Q: What does DD-RSH-CAM give for rhombohedral ordered MgAl1.5In0.5Se4 (space group R-3m)?
A: The calculated band gap E_g is 2.35 eV.

Task: estimate the r2SCAN result for HfCuNi (space group I4mm).
Answer: density of states N(E) averaged over approximately E_F ± 0.2 eV 0.361 states/eV per atom, avg. Fermi velocity v_F 5.132 10⁵ m/s, free-carrier plasma energy averaged over all directions 4.421 eV, unscreened plasma energy in the basal plane 4.670 eV, ħω_p,c 3.875 eV and orientationally averaged ρλ figure of merit 14.13 10⁻¹⁶ Ω m²

Task: estimate the mTASK result for rhombohedral ordered In0.2Al0.8Sb0.6As0.4 (space group R3m).
Answer: hole effective mass (harmonic mean over directions) 0.256 m₀

Task: estimate the r2SCAN result for orthorhombic titanium germanide TiGe (space group Cmcm).
Answer: lattice constant a 3.620 angstrom, lattice parameter b 9.569 angstrom, unit-cell parameter c 3.688 angstrom, density ρ 6.263 g/cm3 and mean distance to the closest neighbouring atom 2.560 angstrom
Experimentally, TiGe (orthorhombic, Pmm2) has a density of 5.86 g/cm³.

Task: estimate the PBEsol result for triclinic intermetallic Mo8CrW (space group P-1).
Answer: minimum optical phonon frequency ω_min at the Γ point (imaginary modes negative) 137.0 cm-1

Q: What does MACE-MPA-0 (machine-learned potential) give for Co2PdPt5 (space group I4/mmm) (+1.2% uniaxial strain along [001]) (remark: without LO-TO splitting)?
A: The top zone-centre optical mode is 222 cm-1.

Task: estimate the r²SCAN+SOC result for orthorhombic intermetallic TaPt2 (space group Cmcm).
Answer: cell volume per atom 16.1 Å3/atom
Measurements on TaPt2 (Cmcm) find a volume of 15.90 Å³/atom (diffraction).

Q: What does PBEsol give for tetragonal niobium molybdenum nitride NbMoN (space group P4/nmm) (+2% biaxial strain in the (001) plane) (remark: without LO-TO splitting)?
A: The top zone-centre optical mode is 604 cm-1.

Q: What does r²SCAN+D3(BJ) give for cubic barium telluride BaTe (space group Pm-3m)?
A: The calculated E_g^dir is 1.398 eV.

Q: What does HSE06 give for rhombohedral In5Ga2As3Bi4 (space group R3m)?
A: The calculated band gap E_g is 0.00 eV.

Task: estimate the WC result for Zr3W (space group Pm-3n).
Answer: calculated band gap E_g 0.00 eV

Task: estimate the PBEsol result for Ba2ZnAl (space group R3m).
Answer: C13 5.88 GPa, C33 24.72 GPa, C44 2.39 GPa, free-carrier plasma energy averaged over all directions 2.503 eV, unscreened plasma energy in the basal plane 2.753 eV and orientationally averaged ρλ figure of merit 24.42 10⁻¹⁶ Ω m²

Q: What does SevenNet-l3i5 (machine-learned potential) give for tetragonal Cu2MgGeSe4 (space group I-4)?
A: The cell volume per atom is 23.4 Å3/atom.

Q: What does LDA give for hexagonal Mo2BSn (space group P6_3/mmc)?
A: The density of states N(E) averaged over approximately E_F ± 0.2 eV is 0.688 states/eV per atom.

Q: What does HSE06 give for hexagonal intermetallic BaZn2Al3 (space group P6/mmm)?
A: The calculated band gap E_g is 0.00 eV.

Q: What does r2SCAN give for tetragonal intermetallic CuInSn (space group P4/nmm)?
A: The bulk resistivity at room temperature is 10.1 μΩ·cm.